NaSb in P21/c | DFT-r2SCAN | energy of formation -0.5 eV per atom [experimental value: formation enthalpy -0.3426 eV/atom (selected value of Hultgren et al.)]
SrHfO3 in Pnma | SCAN | lattice constant a 5.778 Å | lattice constant b 8.135 Å | lattice constant c 5.745 Å [experimental value: a = 4.069 Å (perovskite, on the paper's own axes)]
Re4Si7 in Cm, #8 | optB86b-vdW | calculated band gap 0.0 eV [experimental value: ReSi1.75 (alloy, triclinic, P1): band gap 0.12 eV (298 K, indirect, optical measurements)]
osmium ditelluride (OsTe2) in Pa-3, #205 | r²SCAN-L | lattice constant a 6.468 Å [experimental value: a = 6.37 Å (C2 (pyrite type))]
rock-salt hafnium carbide | revPBE+D3 | volume 12 Å³ per atom
CeRhIn5 in P4/mmm, #123 | RPBE | spin moment of Ce 0.82 μB [experimental value: ordered moment 0.54 μB (for Ce, at 1.5 K, by neutron diffraction, on a single crystal)]
zinc-blende indium arsenide in F-43m, #216 | r²SCAN+rVV10, harmonic (remark: without LO-TO splitting) | top optical phonon 213 cm⁻¹ [experimental value: highest zone-centre phonon 214.8 cm⁻¹]
NaBaP3O9 in P2_12_12_1, #19 | DFT-r2SCAN | energy of formation -2.6 eV per atom
cobalt gallate (CoGa2O4) in Imma, #74 | MS2 | lattice constant a 5.773 Å | lattice constant b 5.957 Å | lattice constant c 8.377 Å
CaCuP2O7 in P21/c | DFT-HSE06 (remark: of the electrons alone, at long wavelengths) | refractive index 1.67 | birefringence 0.0582
Ba3Gd2P4S16 in Pbcn | revPBE+D3 (remark: in its own antiferromagnetic order) | net moment 0.0 μB per atom
demicheleite-(Cl) (BiSCl) in Pnma, on the r2SCAN+rVV10 structure | G0W0 and the Bethe-Salpeter equation, for the lowest exciton, which may be dark or indirect (remark: estimated for the indirect exciton, with the direct one at 2.71 eV) | calculated optical gap 2.63 eV [experimental value: band gap 1.9 eV (powder)]